Calculated properties

- TmTl$_3$ (space group #221): PBEsol αK_T (PBEsol, 300 K) 3.65 MPa/K, adiabatic dT/dP at T = 300 K (DFT-PBEsol) 11.5 K/GPa
- CuSbTe$_2$ (space group #156): HSE06 with spin-orbit coupling HSE06 direct–fundamental gap difference including SOC 0.02 eV, decrease in the HSE06 bandgap on including SOC 0.39 eV
- Tl4Ta2S11 (space group P-1): r2SCAN+rVV10 V/N 25.4 A^3/atom; vs lab value: volume 25.74 Å³/atom (diffraction)
- WB$_2$Se$_3$S (space group #156): r2SCAN+rVV10 magnetic moment 0.00 μ_B/atom
- ScTiMo$_2$C$_4$ (space group #164): r2SCAN with the coupling to phonons r2SCAN Sommerfeld coefficient 27.17 mJ/(mol K²)
- RbLiPb$_2$Te$_3$ (space group #187): r2SCAN+rVV10 total (electronic + ionic) dielectric constant 21.0
- RbIn(OH)4 (space group C2): PBEsol computed band gap 3.28 eV
- YbGa (space group #63): r2SCAN mass density 8.39 g/cm³, formation energy with respect to competing phases 25 meV/atom, atomization energy per atom 3.03 eV/atom, electronic density of states at the Fermi level N(E$_F$) 1.16 per eV per atom
- SrZrN$_2$ (space group #166): HSE06, on the structure from r2SCAN ion-clamped dielectric constant from the HSE06 hybrid functional 7.80
- K$_2$Cu$_2$Te$_5$ (space group #63): r2SCAN+rVV10 magnetic moment 0.00 μ_B/atom
- Zr2H2O3 (space group R-3m): vdW-DF3-opt2 ΔH$_f$ -2.37 eV/atom
- CsTiF$_5$ (space group #123): PBEsol, of the electrons alone, at long wavelengths refractive index 1.519, birefringence magnitude 0.002